Compound, Symmetry, measured, Functional, Calculated band gap E_g [eV]
Hf3ZrC4, I4/mmm, -, hybrid DFT (HSE06), 0.00
Ga5P2Sb3, Imm2, "GaP0.40Sb0.60 (alloy, zinc blende, F-43m): band gap = 1.04 eV (film, 300 K, spectroscopic ellipsometry)", HISS+SOC, 1.03